- wurtzite zinc(II) sulfide, -3% uniaxial strain along [1-100]: r2SCAN cell volume per atom 19.3 Å³/atom; vs experimental value: unstrained ZnS (P63mc): volume 19.81 Å³/atom (diffraction)
- B2NP in Pmc2_1, +3.6% biaxial strain in the (001) plane: LDA cell volume per atom 9.0 Å³/atom
- Ti4IrAu in P4/mmm: PBEsol cell volume per atom 15.8 Å³/atom
- Mg3CdO4 (magnesium cadmium oxide) in Pmmm, +0.75% uniaxial strain along [100]: PBEsol cell volume per atom 10.5 Å³/atom
- PdSi in Cmcm: r²SCAN-L cell volume per atom 15.8 Å³/atom; vs experimental value: PdSi (Pnma): volume 14.65 Å³/atom (diffraction)
- HfSe2 (hafnium diselenide) in R-3m, +1.5% biaxial strain in the (0001) plane: SCAN+rVV10 cell volume per atom 26.3 Å³/atom
- HfPtS4 (hafnium platinum sulfide) in P-3m1: rVV10 cell volume per atom 21.1 Å³/atom
- Fe3Al in Fm-3m, -1% biaxial strain in the (001) plane: HSE06 cell volume per atom 12.9 Å³/atom
- intermetallic LaYCo in Immm, at 8 GPa: HSE06 cell volume per atom 22.6 Å³/atom
- LuScTe2BrCl in Pmm2, +3% biaxial strain in the (001) plane: r²SCAN+D3(BJ) cell volume per atom 32.6 Å³/atom
- In2YSi2 (indium yttrium silicide) in I4/mmm: r2SCAN cell volume per atom 22.6 Å³/atom
- Ni2Ga2Sn in P-3m1, -1.5% biaxial strain in the (0001) plane: HSE06 cell volume per atom 14.9 Å³/atom
- A15 molybdenum: PET-MAD-S 1.6 (machine-learned potential) cell volume per atom 15.8 Å³/atom; vs experimental value: Mo (Im-3m): volume 15.59 Å³/atom (diffraction)
- SnCSi in P3m1: HSE06 cell volume per atom 17.6 Å³/atom
- AgSnGaF6 (silver tin gallium fluoride) in P312: r2SCAN cell volume per atom 15.1 Å³/atom
- BaIrGe2 in R-3m: HSE12s cell volume per atom 22.9 Å³/atom